Calculated properties

formula, space group, system, theory, remark, result, experimental value
Al3PAs2, Imm2, "neutral As vacancy, 30-atom cell", PBE, -, calculated largest eigenvalue gap in the neighborhood of the Fermi level 0.760 eV; calculated electronic gap between occupied and empty levels 0.021 eV, -
HfSiO4, I41/amd, "neutral O vacancy, 36-atom cell", HSE06+D3(BJ)-ATM, -, calculated largest eigenvalue gap in the neighborhood of the Fermi level 4.230 eV; calculated electronic gap between occupied and empty levels 4.230 eV, undoped HfSiO4 (amorphous): band gap = 6.0 eV
In2AlScO6, "R3, #146", "substitutional zinc impurity at the aluminum site, 1 in 4", HSE06, -, calculated largest eigenvalue gap in the neighborhood of the Fermi level 3.748 eV; calculated electronic gap between occupied and empty levels 0.000 eV; total spin moment per cell 1 μB; largest local spin magnetic moment μ_spin 0.154 μB, -
Mg2GeO4, "P-3m1, #164", "substitutional phosphorus impurity at the oxygen site (site 1 of 2), 1 in 16", PBE+D3(BJ), -, calculated largest eigenvalue gap in the neighborhood of the Fermi level 0.646 eV; calculated electronic gap between occupied and empty levels 0.364 eV, "Mg2GeO4 (spinel, Fd-3m): optical gap = 5.1 eV (film, spectroscopic ellipsometry)"
AlGaO3, "P1, #1", -, PBE+D3, -, calculated largest eigenvalue gap in the neighborhood of the Fermi level 3.010 eV; calculated electronic gap between occupied and empty levels 3.010 eV, "AlGaO3 (alloy, R-3c): band gap = 6.45 eV (film, XPS energy-loss onset)"
Al4GaInP6, "C222, #21", -, HSEsol, -, calculated largest eigenvalue gap in the neighborhood of the Fermi level 2.204 eV; calculated electronic gap between occupied and empty levels 2.204 eV, -
ordered In0.5Ga0.25Al0.25N, "I-4, #82", "neutral gallium self-interstitial, 32-atom cell", PBEsol, -, calculated largest eigenvalue gap in the neighborhood of the Fermi level 0.592 eV; calculated electronic gap between occupied and empty levels 0.000 eV, -
ordered Mg0.5Cd0.5Se, "R3m, #160", "neutral missing selenium atom (next to 3 Cd and 1 Mg), 28-atom cell", PBE+D3, -, calculated largest eigenvalue gap in the neighborhood of the Fermi level 1.758 eV; calculated electronic gap between occupied and empty levels 1.758 eV, -
wurtzite AlN, P63mc, "Pb substituting for Al, under -1.5% of biaxial strain in the (0001) plane, 1 in 18", HSE06, -, calculated largest eigenvalue gap in the neighborhood of the Fermi level 2.420 eV; calculated electronic gap between occupied and empty levels 1.020 eV; total spin moment per cell 1 μB; largest local spin magnetic moment μ_spin 0.219 μB, "undoped AlN (adamantine, P63mc): band gap = 6.2 eV (300 K)"
HfSSe, "P3m1, #156", "substitutional phosphorus impurity at the selenium site, 1 in 9", LDA, -, calculated largest eigenvalue gap in the neighborhood of the Fermi level 0.531 eV; calculated electronic gap between occupied and empty levels 0.000 eV, -
CaCl2-type GeO2, -, "substitutional nitrogen impurity at the oxygen site, under -1% of biaxial strain in the (100) plane, 1 in 16", PBEsol+D3(BJ), -, calculated largest eigenvalue gap in the neighborhood of the Fermi level 0.859 eV; calculated electronic gap between occupied and empty levels 0.623 eV, "undoped GeO2 (rutile, P42/mnm): band gap = 4.68 eV (10 K, optical absorption)"
Ge5Si2, "P-1, #2", -, LDA, -, calculated largest eigenvalue gap in the neighborhood of the Fermi level 0.369 eV; calculated electronic gap between occupied and empty levels 0.369 eV, -
Sn3HfO8, "P2/m, #10", -, HSE06@PBE, -, calculated largest eigenvalue gap in the neighborhood of the Fermi level 3.096 eV; calculated electronic gap between occupied and empty levels 3.096 eV, -
Zn3Mg3S5Se, "P3m1, #156", -, PBE0, -, calculated largest eigenvalue gap in the neighborhood of the Fermi level 3.709 eV; calculated electronic gap between occupied and empty levels 3.709 eV, -
ordered ZnS0.5Se0.5, "P3m1, #156", under -3% of biaxial strain in the (0001) plane, HSE06, -, calculated largest eigenvalue gap in the neighborhood of the Fermi level 2.575 eV; calculated electronic gap between occupied and empty levels 2.575 eV, -
Mn2Na14O9, "P-3, #147", "substitutional hydrogen impurity at the oxygen site (site 3 of 3), 1 in 9", HSE03, "doubtful: the moment doesn't fit the electron count, so bands are partly filled on this k-mesh", calculated largest eigenvalue gap in the neighborhood of the Fermi level 1.665 eV; calculated electronic gap between occupied and empty levels 0.000 eV; total spin moment per cell 9.5 μB; largest local spin magnetic moment μ_spin 4.435 μB, -